Simulation summary

[MACE-MPA-0+D3(BJ) (machine-learned potential)] BaP2O4H4 in #68, -0.5% strain applied along the [001] axis: cell volume per atom = 13.7 Å3/atom [experimental value: unstrained BaP2O4H4 (Ccce): volume = 13.64 Å³/atom (296 K, diffraction)]
[LDA] BaScRhO6 in #149: N(E) within ~0.2 eV of EF = 0.923 states/eV per atom, largest local magnetic moment (spin contribution) = 0.005 Bohr magnetons
[PET-OMAD-S (machine-learned potential)] CsLiInBi in #160: Voigt–Reuss–Hill shear modulus = 10.00 GPa, E_VRH = 24.84 GPa, elastic constant C11 = 32.17 GPa, elastic constant C12 = 10.56 GPa, elastic constant C13 = 7.68 GPa, elastic constant C33 = 28.65 GPa
[PET-MAD-S 1.6 (machine-learned potential)] 3R beta-CuCNS in #160: formation energy from the elements = 0.08 eV/atom